First-principles data

ZrRhAu2 in P4/mmm / BEEF-vdW (remark: without LO-TO splitting) / top optical phonon: 171 cm⁻¹
ordered In₀.₅Ga₀.₅S₀.₅Te₀.₅ in P-3m1, -1% biaxial strain parallel to (0001) / rVV10 (remark: without LO-TO splitting) / top optical phonon: 255 cm⁻¹
Y₅Si in C2/m / PBEsol (remark: without LO-TO splitting) / top optical phonon: 340 cm⁻¹
YTiO in P4/nmm / MACE-MPA-0 (machine-learned potential) (remark: without LO-TO splitting) / top optical phonon: 306 cm⁻¹
PbBrI in R-3m, -2% biaxial strain in the (0001) plane / rVV10 (remark: without LO-TO splitting) / top optical phonon: 136 cm⁻¹
ordered LiIn₀.₅Ga₀.₅S₂ in I-4 / r2SCAN (remark: without LO-TO splitting) / top optical phonon: 386 cm⁻¹
Cs₂SeI₄ in I4/mmm / HISS (remark: without LO-TO splitting) / top optical phonon: 130 cm⁻¹
ZrSnSe3Te in P3m1, on the lattice of ZrPtSe3Te / rVV10 (remark: without LO-TO splitting) / top optical phonon: 233 cm⁻¹
B20 CoSi, +3% uniaxial deformation along [111], cell otherwise fixed / PBEsol (remark: without LO-TO splitting) / top optical phonon: 422 cm⁻¹ [experiment: unstrained CoSi (B20 cubic, P213): highest zone-centre phonon 423.4 cm⁻¹ (single crystal, 40 K, inelastic neutron scattering)]
VCo2 in Immm / MACE-MPA-0 (machine-learned potential) (remark: without LO-TO splitting) / top optical phonon: 245 cm⁻¹
D022 TaPd₃ in I4/mmm / PET-MAD-S 1.6 (machine-learned potential) (remark: without LO-TO splitting) / top optical phonon: 212 cm⁻¹
Pb2Sn2HgSe5 in Cm / PET-MAD-S 1.6 (machine-learned potential) (remark: without LO-TO splitting) / top optical phonon: 217 cm⁻¹
Sc₂S₃ in C2/m / LDA (remark: without LO-TO splitting) / top optical phonon: 386 cm⁻¹
ordered LaAg₃Al₀.₅Ga₁.₅ in P-6m2 / PBEsol (remark: without LO-TO splitting) / top optical phonon: 285 cm⁻¹
AgCu5 in P4/mmm, +0.75% uniaxial strain along [110] / HSE06 (remark: without LO-TO splitting) / top optical phonon: 223 cm⁻¹
NiCu3Mg2 in P-3m1, on the lattice of NiCu3Al2 / PBEsol (remark: without LO-TO splitting) / top optical phonon: 343 cm⁻¹
TeOF₂ in P1 / optPBE-vdW (remark: without LO-TO splitting) / top optical phonon: 721 cm⁻¹
Zr2S3Se in P-3m1 / rVV10 (remark: without LO-TO splitting) / top optical phonon: 309 cm⁻¹
BePbS2 in Pmc21 / r2SCAN (remark: without LO-TO splitting) / top optical phonon: 560 cm⁻¹
Ta₄CuGa in I422 / PET-OMat-S (machine-learned potential) (remark: without LO-TO splitting) / top optical phonon: 277 cm⁻¹
ordered Mg₀.₅Zn₀.₅Se in R-3m / SevenNet-l3i5 (machine-learned potential) (remark: without LO-TO splitting) / top optical phonon: 232 cm⁻¹
AgGeP in R3m / PET-OMAD-S (machine-learned potential) (remark: without LO-TO splitting) / top optical phonon: 415 cm⁻¹
yuanjiangite (AuSn), +2.4% biaxial strain parallel to (0001) / HSE06 (remark: without LO-TO splitting) / top optical phonon: 164 cm⁻¹
S in Cmcm, at 2 GPa / r2SCAN+D3(BJ) (remark: without LO-TO splitting) / top optical phonon: 753 cm⁻¹ [experiment: S (orthorhombic (rhombic), Fddd) at ambient pressure: highest zone-centre phonon 473 cm⁻¹ (polycrystal, 300 K, Raman-active Ag internal mode, Raman scattering)]
CuNb2Sb3 in P-4m2 / PET-MAD-S 1.6 (machine-learned potential) (remark: without LO-TO splitting) / top optical phonon: 212 cm⁻¹
Ti3N in R-3c / PBEsol (remark: without LO-TO splitting) / top optical phonon: 598 cm⁻¹
ordered LuIn₁.₅Ga₁.₅N₄ in P3m1 / HSE06 (remark: without LO-TO splitting) / top optical phonon: 716 cm⁻¹
Cr₃Si in Fm-3m, same cell size and shape as Co₃Si / r2SCAN (remark: doubtful; without LO-TO splitting) / top optical phonon: 441 cm⁻¹
ZrCoNiZn in F-43m, -0.5% [111] uniaxial strain / r2SCAN (remark: without LO-TO splitting) / top optical phonon: 237 cm⁻¹
Y₃Co₂Zn in P4/mmm / PBEsol (remark: without LO-TO splitting) / top optical phonon: 200 cm⁻¹
ordered Ba₀.₅Ca₀.₅Ge₂S₅ in P1 / SevenNet-l3i5 (machine-learned potential) (remark: without LO-TO splitting) / top optical phonon: 400 cm⁻¹
YCu₄Zn₂ in I4/mmm, +1.5% biaxial strain parallel to (001) / PBEsol (remark: without LO-TO splitting) / top optical phonon: 280 cm⁻¹